Within DFT (r2SCAN), orthorhombic TbY2Ni (Pnma) is found to have an atomic volume of 26.5 Å3/atom.
monoclinic CaSbS2Br (C2/m) was studied in r²SCAN+rVV10, where its atomic volume equals 26.6 Å3/atom.
monoclinic Sm2C2Te (C2/m) was studied in hybrid DFT (HSE06), where its atomic volume equals 21.1 Å3/atom.
Zn2SiSe4 (I-4) was studied in DFT (r2SCAN), where its atomic volume equals 23.3 Å3/atom.
Y8Ni8CuBi7 (F-43m) was studied in DFT (r2SCAN), where its atomic volume equals 22.1 Å3/atom.
Within DFT (r2SCAN), orthorhombic NdMgNi4H4 (Pmn2_1) is found to have an atomic volume of 10.0 Å3/atom.
Within DFT (r2SCAN), CsVWO6 (Imma) is found to have an atomic volume of 14.3 Å3/atom.
Within r²SCAN+rVV10, cubic MgAg2Zn (Fm-3m) is found to have an atomic volume of 16.3 Å3/atom. In the lab, it shows a volume of 16.78 Å³/atom (diffraction).
CuSi15N32 (R-3) was studied in DFT (r2SCAN), where its atomic volume equals 7.4 Å3/atom.
tetragonal SrPdAl6 (P4/mmm) was studied in DFT (r2SCAN), where its atomic volume equals 20.0 Å3/atom.
Within DFT (r2SCAN), orthorhombic Sc6Ru5In (Immm) is found to have an atomic volume of 17.1 Å3/atom.
trigonal WNiP8 (P-31c) was studied in DFT (r2SCAN), where its atomic volume equals 14.7 Å3/atom.
Within DFT (r2SCAN), triclinic Pb15Zr16OsO48 (P1) is found to have an atomic volume of 14.6 Å3/atom.
trigonal CaIr2O6 (P-31m) was studied in hybrid DFT (HSE06), where its atomic volume equals 12.9 Å3/atom.
Within DFT (r2SCAN), monoclinic CeTi2O6 (C2/m) is found to have an atomic volume of 12.4 Å3/atom. Experiment gives CeTi2O6 (C2/c) a volume of 12.28 Å³/atom (diffraction).
Within r²SCAN+rVV10, cubic Na6O(SO4)2 (Fm-3m) is found to have an atomic volume of 12.9 Å3/atom.